* FePtNi6 (Fm-3m), -2% biaxial strain in the (111) plane: DFT-PBE atomic volume 11.4 Å^3/atom
* monoclinic ordered Mg0.5Zn0.5O (Pm, #6), -2.25% (001) biaxial strain: rigid-ion Morse (force field) atomic volume 11.6 Å^3/atom
* spinel iron chromium sulfide (Fd-3m, #227), -0.5% (001) biaxial strain: DFT-PBE (remark: not the ground state) atomic volume 17.7 Å^3/atom; vs experiment: unstrained FeCr2S4 (Fd-3m): volume 17.85 Å³/atom (diffraction)
* MgSnN2 (P3m1), at 4 GPa: MACE-MPA-0 (machine-learned potential) atomic volume 14.0 Å^3/atom
* trigonal GeBi2Sb2Te7 (P-3m1, #164), -2.4% (0001) biaxial strain: rev-vdW-DF2 atomic volume 31.7 Å^3/atom
* tetragonal Cr2WTiC2 (P4mm, #99), under uniaxial strain of +0.75% in the [110] direction: DFT-PBEsol atomic volume 10.7 Å^3/atom
* monoclinic scandium aluminate (C2/m, #12), under uniaxial strain of -1% in the [010] direction: MACE-MPA-0 (machine-learned potential) atomic volume 10.6 Å^3/atom; vs experiment: unstrained ScAlO3 (Pnma): volume 9.30 Å³/atom (293 K, diffraction)
* Cs2SeBr6 (Fm-3m), -2.4% uniaxial strain along [111]: MACE-MPA-0+D3(BJ) (machine-learned potential) atomic volume 34.6 Å^3/atom
* tetragonal AlYN2 (I41/amd, #141), at 9 GPa: PET-OMat-S (machine-learned potential) atomic volume 11.4 Å^3/atom
* tetragonal NbTaK2O6 (P4/mmm, #123): PET-OMat-S (machine-learned potential) atomic volume 13.2 Å^3/atom
* orthorhombic CrMo2N3 (Cmc21, #36): DFT-r2SCAN atomic volume 9.4 Å^3/atom
* monoclinic ordered Al0.5Ga0.5As (Cm, #8): DFT (LDA) atomic volume 22.3 Å^3/atom
* monoclinic ordered Si0.5Ge2.5N4 (Cc, #9), -0.8% (001) biaxial strain: PET-OMat-S (machine-learned potential) atomic volume 12.2 Å^3/atom
* monoclinic Ni4CoSi10 (C2/m, #12): DFT-PBE atomic volume 13.3 Å^3/atom
* cubic NiPd (Pm-3m, #221): DFT-PBEsol atomic volume 12.7 Å^3/atom
* AgIn (P-3m1): DFT-PBE atomic volume 22.2 Å^3/atom